{"compound": "wurtzite GaP", "space_group": "P63mc", "system": "(10-10) surface, 10.1 Å film", "method": "GGA-PBE", "CBM depth below vacuum [eV]": 3.79, "experiment": "GaP (F-43m): electron affinity = 4 eV (300 K)"}
{"compound": "InAl2NP2(11-20)", "space_group": "P3m1", "system": "film 3.7 angstroms in thickness", "method": "GGA-PBE", "CBM depth below vacuum [eV]": 3.65}
{"compound": "Mg2PCl(11-20)", "space_group": "P-6m2", "system": "film 9.0 angstroms in thickness", "method": "LDA", "CBM depth below vacuum [eV]": 3.81}
{"compound": "MgZn3S2Se2(11-20)", "space_group": "P3m1", "system": "film 4.0 angstroms in thickness", "method": "r2SCAN+D3(BJ)-ATM", "CBM depth below vacuum [eV]": 3.07}
{"compound": "hafnium titanate(100)", "space_group": "P21", "system": "film 4.9 angstroms in thickness", "method": "HSE", "CBM depth below vacuum [eV]": 4.22}
{"compound": "Sn2SiGe3", "space_group": "P3m1", "system": "(11-20) surface, 6.3 Å film, hydrogen-capped", "method": "GGA-PBEsol", "CBM depth below vacuum [eV]": 3.51}
{"compound": "epsilon-indium monoselenide", "system": "sheet, 1-layer", "method": "LDA", "CBM depth below vacuum [eV]": 4.75, "experiment": "InSe (layered, R3m): electron affinity = 4.45 eV (few layers)"}
{"compound": "polar orthorhombic zirconium dioxide(100)", "system": "film 5.3 angstroms in thickness", "method": "revPBE", "CBM depth below vacuum [eV]": 3.12, "experiment": "ZrO2 (phase not stated): electron affinity = 2.5 eV"}
{"compound": "GaAl2P3(010)", "space_group": "Imm2", "system": "film 5.8 angstroms in thickness", "method": "PW91", "CBM depth below vacuum [eV]": 4.98}
{"compound": "TiSnS4", "system": "(110) film, thickness ≈ 8 Å, indices referred to the ordered cell", "method": "LDA", "CBM depth below vacuum [eV]": 5.64}
{"compound": "GaBAsSb", "space_group": "R3m", "system": "(11-20) surface, 7.7 Å film", "method": "PBE+D3(BJ)", "CBM depth below vacuum [eV]": 4.27}
{"compound": "BiSbS3", "space_group": "R3m", "system": "sheet, 2-layer", "method": "HSE06@PBE", "remark": "doubtful", "CBM depth below vacuum [eV]": 5.12}